First-principles data

At the PBEsol level, zinc telluride ((001) plane strained biaxially by +0.75%) shows an average volume per atom of 28.1 A^3/atom. In the lab, unstrained ZnTe (F-43m) shows a volume of 28.22 Å³/atom (diffraction). At the r2SCAN+D3(BJ) level, orthorhombic selenium (space group Pmma) ((001) plane strained biaxially by -3%) shows an average volume per atom of 23.0 A^3/atom. In experiments on unstrained Se (P21/c), the volume is 29.25 Å³/atom (150 K, diffraction). According to RPBE, tetragonal MnTiBa2O6 (space group P4/mmm) (at the lattice parameters of Sr2TiMnO6) (remark: doubtful) has an electronic DOS in a window of about ±0.2 eV centered on the Fermi energy of 0.157 states/eV per atom and a degree of spin polarisation around E_F of 94.32 %. According to PBE+D3(BJ), TaReSe4 (space group P-6m2) has a theoretical density of 9.289 g/cm^3, an average nearest-neighbor distance of 2.553 Å, an a-axis lattice constant of 3.389 Å, a unit cell dimension c of 12.27 Å and an average Ta-site bond length (6 nearest neighbors) of 2.586 Å. According to PBEsol, cubic CuCdPdBa (space group F-43m) has an electronic DOS in a window of about ±0.2 eV centered on the Fermi energy of 0.427 states/eV per atom and a Fermi-surface average of v_F of 6.266 10⁵ m/s. According to MACE-MPA-0 (machine-learned potential), bcc iron (space group Im-3m) has a bulk modulus K of 204 GPa. Measurements on it find a bulk modulus of 168.3 GPa (isothermal). At the PBEsol level, orthorhombic Ni3Pd (space group Pmmm) shows an a-axis lattice constant of 2.578 Å, a length of lattice vector b of 3.486 Å, a unit cell dimension c of 5.146 Å, a theoretical density of 10.15 g/cm^3 and an average nearest-neighbor distance of 2.456 Å. According to PBE, rhombohedral GaInNAs (space group R3m) has an electronic DOS in a window of about ±0.2 eV centered on the Fermi energy of 0.402 states/eV per atom and a Fermi-surface average of v_F of 7.222 10⁵ m/s. At the PBE+U level, trigonal copper indium oxide (space group P3m1) shows an electronic DOS in a window of about ±0.2 eV centered on the Fermi energy of 0.336 states/eV per atom and a Fermi-surface average of v_F of 1.917 10⁵ m/s. At the r2SCAN level, cubic BiSnBaNaO6 (space group F-43m) shows an average volume per atom of 14.1 A^3/atom. According to PBE, rutile hafnia (+2% equibiaxial strain in (001), other strain components zero) has an E_strained − E_unstrained of 12.93 meV atom⁻¹ and a mean in-plane stress σ_∥ (positive = tensile) of 8.125 GPa. According to LDA, a sheet of BN (+1.2% uniaxial strain along a shortest lattice vector) has a theoretical energy band gap of 4.58 eV.